First-principles data

DFT-HSE06 run on monoclinic O3Sc2 (C2/m, no. 12), (100) slab, film thickness 16.9 Å finished: ionization energy = 7.55 eV
DFT-PBE run on 3R-MoSe2 (R3m, no. 160), two-dimensional crystal, 2L (remark: doubtful) finished: ionization energy = 5.17 eV
DFT-PBE run on chalcopyrite AgGaSe2, (110) slab, film thickness 8.6 Å finished: ionization energy = 5.67 eV
r2SCAN+rVV10 run on WSSe, sheet, under -1% of biaxial strain in its plane (remark: doubtful) finished: ionization energy = 5.26 eV
HSE06@PBE run on Na2Te, (110) thin film, ca. 8 Å thick, outermost sodium exchanged for lithium finished: ionization energy = 5.51 eV
DFT-r2SCAN run on orthorhombic Br2Pb (Cmce, no. 64), two-dimensional crystal, 3L finished: ionization energy = 7.18 eV
DFT-PBE run on PbSbO2Br (I4mm), (100) surface, 3.9 Å film finished: ionization energy = 5.66 eV
r2SCAN+D4 run on chalcopyrite AgGaS2 (I-42d), (110) surface, 6.0 Å film finished: ionization energy = 6.17 eV
DFT-PBE run on monoclinic Al5As4GaP2 (Cm, no. 8), (010) slab, film thickness 12.0 Å finished: ionization energy = 5.31 eV
PBE0@PBE run on LaNbO4 (I41/a), (001) surface, 8.8 Å film finished: ionization energy = 8.49 eV
PBE+D3(BJ) run on rhombohedral Sb2Te3 (R-3m, no. 166), two-dimensional crystal, 2L finished: ionization energy = 4.65 eV
DFT-PBE run on InAlCTe (R3m), (11-20) surface, 3.9 Å film finished: ionization energy = 5.04 eV
DFT-PBE run on zinc-blende AlSb, (110) slab, film thickness 8.8 Å finished: ionization energy = 4.86 eV; vs lab value: ionisation energy = 5.22 eV ((110) face)
DFT-PBEsol run on rhombohedral MgSSeZn (R3m, no. 160), (11-20) slab, film thickness 6.0 Å finished: ionization energy = 5.90 eV
DFT-PBEsol run on wurtzite SZn (P63mc, no. 186), (10-10) slab, film thickness 16.4 Å finished: ionization energy = 5.97 eV; vs lab value: SZn (phase not stated): ionisation energy = 7.5 eV (photothreshold)
DFT-PBE run on MgO3Ti, (0001) thin film, thickness t ≈ 9 Å finished: ionization energy = 4.28 eV